According to r2SCAN+rVV10, Ag8Hg16In7MoSe32 (space group P1) has a cell volume per atom of 28.0 Å^3/atom.
At the DFT (r2SCAN) level, Nd6RhTe5 (space group C2/m) shows a cell volume per atom of 31.8 Å^3/atom.
At the hybrid DFT (HSE06) level, BiInS2 (space group P2_1/m) shows a cell volume per atom of 26.9 Å^3/atom.
According to DFT (r2SCAN), La2ZnPtO6 (space group P2_1/c) has a cell volume per atom of 12.6 Å^3/atom.
According to DFT (r2SCAN), Mg2ScSbO6 (space group R3) has a cell volume per atom of 11.0 Å^3/atom.
At the DFT (r2SCAN) level, La23AgAl72 (space group P-6m2) shows a cell volume per atom of 22.3 Å^3/atom.
At the DFT (r2SCAN) level, Hf2Zr2O (space group P4/mmm) shows a cell volume per atom of 18.5 Å^3/atom.
At the r2SCAN+U level, MgFe2PdO6 (space group R3) shows a cell volume per atom of 10.3 Å^3/atom.
According to DFT (r2SCAN), GdAg2 (space group I4/mmm) has a cell volume per atom of 21.8 Å^3/atom. As measured, it has a volume of 21.84 Å³/atom (diffraction).
At the r2SCANh level, In8GeSi7O28 (space group Cm) shows a cell volume per atom of 12.0 Å^3/atom.
At the HSEsol level, KAgBiCl5 (space group C2/c) shows a cell volume per atom of 30.9 Å^3/atom.
At the DFT (r2SCAN) level, Sr4Sn3O10 (space group Pbca) shows a cell volume per atom of 13.9 Å^3/atom.
According to DFT (r2SCAN), AuAsO4 (space group C2/c) has a cell volume per atom of 15.4 Å^3/atom.
According to r2SCAN+U+rVV10, Mn2NbS6 (space group C2/m) has a cell volume per atom of 19.9 Å^3/atom.
According to DFT (r2SCAN), Ti3SiN2 (space group P63/mmc) has a cell volume per atom of 11.3 Å^3/atom.
According to DFT (r2SCAN), Ca4Au5Ge3 (space group Cm) has a cell volume per atom of 21.4 Å^3/atom.
At the DFT (r2SCAN) level, HfTa7Nb8C16 (space group P-1) shows a cell volume per atom of 11.3 Å^3/atom.
According to r2SCAN+rVV10, NaLa2TaO6 (space group P21/c) has a cell volume per atom of 13.7 Å^3/atom.
At the r2SCAN+rVV10 level, Ba4Bi2O (space group I4/mmm) shows a cell volume per atom of 36.9 Å^3/atom.
At the DFT (r2SCAN) level, Fe2Ni5 (space group C2/c) shows a cell volume per atom of 10.9 Å^3/atom.
According to DFT (r2SCAN), Nb3SnH (space group Ama2) has a cell volume per atom of 15.4 Å^3/atom.
According to DFT (r2SCAN), Li2PtAl (space group F-43m) has a cell volume per atom of 13.6 Å^3/atom. In experiments on it, the volume is 13.47 Å³/atom (diffraction).
At the DFT (r2SCAN) level, beta-zinc pyrophosphate (space group C2/m) shows a cell volume per atom of 10.8 Å^3/atom. As measured, Zn2P2O7 (C2/c) has a volume of 10.96 Å³/atom (diffraction).
At the DFT (r2SCAN) level, CaTb3Mn4O12 (space group Pm) shows a cell volume per atom of 11.0 Å^3/atom.
At the r2SCANh level, Ca7Sn16TaO32 (space group P1) shows a cell volume per atom of 15.3 Å^3/atom.
According to hybrid DFT (HSE06), BeAl2SiN4 (space group Pc) has a cell volume per atom of 9.3 Å^3/atom.
According to r2SCAN+U, CoMnSb2O6 (space group C2/c) has a cell volume per atom of 12.1 Å^3/atom.
At the r2SCAN+rVV10 level, Ba2Sb3 (space group P2_1/c) shows a cell volume per atom of 37.4 Å^3/atom.
According to revTPSS, Tm2Co3Os (space group P6_3/mmc) has a cell volume per atom of 14.8 Å^3/atom.
According to r2SCAN+rVV10, zinc gallate spinel has a cell volume per atom of 10.2 Å^3/atom.
According to r2SCAN+rVV10, BaZnAsF (space group P4/nmm) has a cell volume per atom of 21.0 Å^3/atom.
At the DFT (r2SCAN) level, W24Mo7Ge (space group Fm-3m) shows a cell volume per atom of 15.8 Å^3/atom.